Computed values

In experiments on RbLaS2 (R-3m), the band gap is 3.84 eV (doped, band edge in photoluminescence excitation). DFT-r2SCAN gives the (11-20) surface of RbLaS2 (R-3m) (8.5 Å film) a computed band gap Eg of 2.94 eV. TASK gives Y4Sb3Bi (Pm-3m) a computed band gap Eg of 0.00 eV. HISS+SOC predicts that the (010) face of AlAu4Pd (Amm2) (4.0-Å-thick slab) has a computed band gap Eg of 0.00 eV. DFT-HSE06 predicts that a film, in (11-20) orientation, of GaAuZr (approximately 9 Å thick, with Cu on the outermost Au sites) has a computed band gap Eg of 0.00 eV. DFT-PBEsol gives the (100) face of Ru5Nb3Ti2 (C2/m) (12.9-Å-thick slab) a computed band gap Eg of 0.00 eV. DFT-HSE06 predicts that the (100) surface of RuRh4Pt4 (I4/mmm) (16.3 Å film) has a computed band gap Eg of 0.00 eV. HISS gives CsPSSe2 (Immm) a computed band gap Eg of 2.81 eV. TM gives HfVZrCrN4 (Pmm2) a computed band gap Eg of 0.00 eV. DFT-r2SCAN gives the (11-20) face of Y3C (R-3m) (5.3-Å-thick slab) a computed band gap Eg of 0.00 eV. DFT-HSE06 predicts that the (10-10) face of Cu3SrSi2 (P63/mmc) (10.4-Å-thick slab) has a computed band gap Eg of 0.00 eV. HSE12s predicts that Al2Ga4PSb3As2 (P1) has a computed band gap Eg of 0.86 eV. DFT-HSE06 gives SnZrTe10 (Amm2) a computed band gap Eg of 0.00 eV.